AgCo4Ni3 (C2/m, no. 12) by DFT (PBEsol) → cell volume per atom 11.2 Å3/atom
NbMnIn (P63/mmc, no. 194) by DFT (r2SCAN) (remark: without LO-TO splitting) → maximum zone-center phonon frequency (no LO-TO splitting) 226 cm-1
zinc-blende MgTe, (110)-plane biaxial strain: -0.5% by WC → cell volume per atom 33.3 Å3/atom; vs measured: unstrained MgTe (P63mc): volume = 32.42 Å³/atom (diffraction)
LaCrO3 (R-3c, no. 167) by DFT (r2SCAN) → unit-cell edge length a 5.534 Å, length of lattice vector c 13.28 Å, density 6.756 g/cm3, mean nearest-neighbour (NN) spacing 2.063 Å; vs measured: a = 5.53, c = 13.354 Å (diffraction); LaCrO3 (perovskite, Pnma): density = 6.74 g/cm³